Formula; Space group; System; Method; Volume [A^3/atom]; observed
Hg2SiSe4; Pc; -; r2SCAN+rVV10; 25.9; -
monoclinic Cd3O2S; Cc; -; HSE06; 18.8; -
pilsenite (Bi4Te3); -; -; r2SCAN+D4; 35.0; volume 34.22 Å³/atom (diffraction)
orthorhombic Cu3GaS4; Pmn2_1; -; r2SCAN; 17.9; -
rhombohedral O5SbSiTl; R-3; -; r2SCAN+rVV10; 16.1; -
triclinic B6Cu6InSe6; P-1; -; r2SCAN; 16.0; -
orthorhombic Be6O8Si; Pnma; -; r2SCAN; 7.6; -
GeTe; P213; no spin; r2SCAN; 27.6; GeTe (Fm-3m): volume 27.16 Å³/atom (diffraction)